Computed values

| formula | space group | experiment | method | atomic volume [Å^3/atom] |
|---|---|---|---|---|
| C26H36Cd2N2Se6 | P-1 | - | r²SCAN+rVV10 | 11 |
| TlYHgS3 | Cmcm | - | r²SCAN+rVV10 | 26 |
| CrCmPoO6 | P-31c | - | r²SCAN | 14 |
| TaPt7 | C2/m | - | r²SCAN | 15 |
| Zr5Sn2C3 | R-3m | - | r²SCAN | 17 |
| NbRh4Pt2 | P1 | - | r²SCAN | 15 |
| PbMnPuO5 | C2/c | - | r²SCAN+U | 16 |
| C6H6NO6PZn | P21/m | volume 10.35 Å³/atom (293 K, diffraction) | r²SCAN+rVV10 | 10 |
| Cs2MoBr4Cl2 | C2/m | - | r²SCAN+U+rVV10 | 32 |
| NaPd2PtSi2 | Imm2 | - | r²SCAN | 16 |
| Ca11Mn2N10 | Cm | - | r²SCAN | 18 |
| BaFeF6 | I4/mmm | - | r²SCAN+U | 22 |
| LaPdAgAl2 | P4/nmm | - | r²SCAN | 21 |
| Y2MnAg | P4/mmm | - | r²SCAN | 24 |
| La10Ge3Sb3 | P-62m | - | r²SCAN | 32 |
| Rb2TlHgCl5 | Cmcm | - | r²SCAN+rVV10 | 30 |
| Sc6SiBi2 | P-62m | - | r²SCAN | 23 |
| NiCo2RhO6 | R3 | - | r²SCAN+U | 10 |
| RbFe2AuBr8 | P-1 | - | r²SCAN+U+rVV10 | 32 |
| Y5Pd2Au | I4/mcm | - | r²SCAN | 25 |
| Co2InBr8 | C2/m | - | r²SCAN+U+rVV10 | 30 |
| Sr3YTe4 | Cmmm | - | r²SCAN+rVV10 | 34 |
| Li2Ti2NiPdGa2 | P-4m2 | - | r²SCAN | 13 |
| Li2PaCoH8 | P2/m | - | r²SCAN | 8 |